Crystal; Space group; Theory; Magnetization M [μB/atom]; observed
Lu4Zr2MnCo9Si2; P-3m1; r²SCAN; 0.53; -
MnFe6In4AlO18; P1; r²SCAN+U+rVV10; 0.00; -
CuHgO2; C2/m; HSE; 0.00; -
SnGeO4; Pbcn; r²SCAN+rVV10; 0.00; -
Y3HfO(OH)11; P1; r²SCAN+rVV10; 0.00; -
Cr-Ru compound Cr6Ru; P21/m; r²SCAN; 0.00; -
SrZn2AsP; P21/c; r²SCAN; 0.00; -
Fe4CoB2P; I4/mcm; r²SCAN; 1.17; Fe4CoB2P (alloy, tetragonal Cr5B3 type, I4/mcm): saturation moment per atom = 0.8387 μB (5 K, SQUID magnetometry)
Ca-Nb-Pd compound CaNb4Pd2; P-1; r²SCAN; 0.00; -
lanthanum titanium gold oxide (La2TiAu4O2); Pnma; r²SCAN; 0.00; -
Na-Pd-Zn compound NaPdZn; Amm2; r²SCAN; 0.00; -
Sr2ZnO2(SeO4); P21; r²SCAN; 0.00; -
Pt16Si15As; Pm; r²SCAN; 0.00; -
cobalt tin arsenide (Co3Sn3As4); Pc; r²SCAN+rVV10; 0.00; -
thorium monocarbide; C2/m; r²SCAN; 0.00; -
CsK2LiGe4; Pnma; HSEsol; 0.00; -